Simulation summary

## YCu₂O₄ [I4₁/a], (001) biaxial strain, ε = +1.5%
DFT-PBEsol results
electronic DOS in a window of about ±0.4 eV centered on the Fermi energy: 0.396 states/eV per atom
spin polarization near the Fermi level: 23.06 %
maximum atom-resolved spin moment: 0.232 μ_B
E_strain: 3.631 meV atom⁻¹
average of the two in-plane principal stresses (tension taken as positive): 3.866 GPa

## GaFe [P4/mmm], on the lattice of PtFe
DFT-PBEsol results
magnetic moment: 0.00 μB per atom

## CaWS₄ [P2/c]
DFT (r2SCAN) results
ΔEf: -1.06 eV/atom

## Nb₂Ru₇Co [P3m1]
DFT (r2SCAN) results
D_calc: 11.20 g cm⁻³
mean nearest-neighbor separation: 2.631 Å
unit cell dimension a: 2.734 Å
c lattice constant: 21.82 Å
mean distance between the niobium site and the 12 closest atoms: 2.775 Å

## CoNiCu₆ [Cmmm]
DFT (r2SCAN) results
ΔEf: 0.08 eV/atom

## Sr₂TeI₂ [P-3m1]
r²SCAN+D3(BJ) results
ΔEf: -2.14 eV/atom

## Mg3S2Se [P-4m2]
hybrid DFT (HSE06) results
D_calc: 2.514 g cm⁻³
mean nearest-neighbor separation: 2.483 Å
unit cell dimension a: 4.073 Å
c lattice constant: 17.21 Å
mean distance between the magnesium site and the 4 closest atoms: 2.491 Å

## TeAsBr [C2/m]
rev-vdW-DF2 results
electron band mass: 0.21 m_0

## MnFeNi₆ [P4/mmm]
DFT (r2SCAN) results
magnetic moment: 1.34 μB per atom

## Pd₉AgBi₂ [P4/mmm]
vdW-DF-C09 results
electronic DOS in a window of about ±0.4 eV centered on the Fermi energy: 0.657 states/eV per atom

## SrIrFe [Imma]
DFT (LDA) results
electronic DOS in a window of about ±0.2 eV centered on the Fermi energy: 0.931 states/eV per atom
spin polarization near the Fermi level: -56.09 %
maximum atom-resolved spin moment: 2.607 μ_B

## Mg2SnSiAs4 [I-4], +2% biaxial strain in the (100) plane, other dimensions held
DFT (r2SCAN) results
onset of the high-absorption region (α ≥ 10/μm): 2.043 eV
reflectivity R(λ = 589 nm): 38.90 %
RI at 589 nm: 4.212
optical constant k at λ = 589 nm: 0.639
RI at 193 nm: 1.466
optical constant k at λ = 193 nm: 2.280

## α-Ta2C [P-3m1], -1.5% biaxial strain in the (10-10) plane
DFT-PBEsol results
remark: doubtful
average Fermi velocity: 4.004 10⁵ m/s

## cubic BaFeO₃, -2.4% [111] uniaxial strain
optPBE-vdW results
magnetic moment: 0.70 μB per atom
experimental value: unstrained BaFeO3 (cubic perovskite, Pm-3m): saturation moment per atom = 0.7 μB (powder, in a saturating field, magnetisation)

## MgLa₄Ag₂Zn [R-3m], with the lattice vectors of MgSc₄Ag₂Zn
PET-OMat-S (machine-learned potential) results
second-order elastic constant C11: 211.4 GPa
second-order elastic constant C12: 144.8 GPa
second-order elastic constant C13: 106.3 GPa
second-order elastic constant C33: 238.7 GPa
second-order elastic constant C44: 5.92 GPa

## BaHfBi₂O₈ [C2/m]
hybrid DFT (HSE06) results
remark: doubtful
hole eff. mass (directional harmonic avg.): 5.629 m_0